Simulation summary

LiS2Sc in P3m1, no. 156 / HISS+SOC / calculated band gap 3.44 eV
BeHg2Se5Zn2 in I-4m2, no. 119, -2.4% strain applied along the [100] axis / DFT-r2SCAN / lowest optical phonon at the zone centre (negative if imaginary) 20.48 cm⁻¹
CaO6SrZr2 in Pmc2_1, no. 26 / DFT-HSE06 / formation energy -3.41 eV/atom
In3AlP4 in Pmm2 / GLLB-SC / calculated smallest direct gap 2.119 eV; vs measured: In3AlP4 (alloy, P63mc): band gap 2.05 eV (nanostructure, 300 K, cathodoluminescence)
Ba2IrNiO6 in Fm-3m, no. 225 / DFT-HSE06 / largest spin moment on one atom 1.794 μB
I5LiSn2 in C2, no. 5 / DFT (LDA) (remark: without LO-TO splitting) / highest zone-center phonon frequency 254 cm-1
SrLuAgS3 in Cmcm / DFT-r2SCAN / hole mass (harmonic mean over directions) 0.616 m_e / highest zone-centre vibration of the computed cell 304.9 cm⁻¹
Al2NOSc4Zr2 in I4/mmm, no. 139 / DFT-r2SCAN / elastic constant C33 217.2 GPa / elastic constant C44 65.37 GPa / Poisson's ratio (Hill average) 0.257 / longitudinal speed of sound in a polycrystal 7.101 km/s / transverse speed of sound in a polycrystal 4.062 km/s / elastic Debye temperature 522.2 K
InS (indium monosulfide) in R-3m, no. 166, under +4.5% shear between [11-20] and [0001] / r2SCANh / calculated band gap 1.79 eV; vs measured: unstrained InS (orthorhombic, Pnnm): band gap 2.11 eV (single crystal, 10 K, optical absorption)
Cs2I4KRb in Cmmm, no. 65 / r2SCAN+D4 / highest zone-centre vibration of the computed cell 90.10 cm⁻¹ / energy of mixing from Rb3KI4 and Cs3KI4 in the Cmmm structure 12.29 meV/atom
Lu2Sc2InN5 in R3m / DFT-PBEsol / hole mass (harmonic mean over directions) 0.404 m_e / shear modulus (Hill average) 130.2 GPa / Young's modulus (Hill average) 319.3 GPa / elastic constant C11 388.8 GPa / elastic constant C12 104.2 GPa
ZrS2 (zirconium disulfide) in R-3m, no. 166 / r2SCAN+rVV10 / lowest optical phonon at the zone centre (negative if imaginary) 160.0 cm⁻¹
CuY2ScN in P4/mmm / DFT-PBEsol / elastic constant C33 227.1 GPa / elastic constant C44 50.85 GPa / Drude plasma energy (mean over directions) 3.066 eV / Drude plasma energy (in the basal plane) 2.947 eV / Drude plasma energy (along c) 3.291 eV / resistivity times mean free path, ρλ (mean over directions) 17.47 10⁻¹⁶ Ω m²
V3S5Se in P3m1 / rVV10 (remark: without LO-TO splitting) / highest zone-center phonon frequency 401 cm-1
ClHOTh in R-3m, no. 166 / RS-DDH / calculated smallest direct gap 6.146 eV
Co5In in P-62m, no. 189 / DFT-PBEsol / calculated band gap 0.00 eV
Ni3Si (trinickel silicide) in Pm-3m, no. 221, under +4.5% shear between [110] and [001] / MACE-MPA-0 (machine-learned potential) / energy relative to the unstrained cell 8.918 meV/atom / shear stress 5.878 GPa
BaPdCuSi in R3m / vdW-DF / formation energy -0.48 eV/atom
HgSeTe3Zn3 in Amm2, no. 38 / Stillinger-Weber (force field) / lowest optical phonon at the zone centre (negative if imaginary) 54.43 cm⁻¹
CrFe2MnZr2 in C2/m, no. 12 / SevenNet-0 (machine-learned potential) / transverse speed of sound in a polycrystal 2.062 km/s / elastic Debye temperature 283.8 K
O6SSb2 in C2/c, no. 15, (010)-plane biaxial strain: -0.75% / PET-MAD-S 1.6 (machine-learned potential) / volume 14.1 Å³/atom
CsNaS4Ta2 in P-3m1, no. 164 / DFT-PBEsol (remark: without LO-TO splitting) / highest zone-center phonon frequency 378 cm-1
CsHO in Cmc2_1, no. 36, fixed RbHO cell / DFT-HSE06 / calculated band gap 5.28 eV
AgCa2Pd3 in R-3m, no. 166 / DFT-PBEsol / volume 18.9 Å³/atom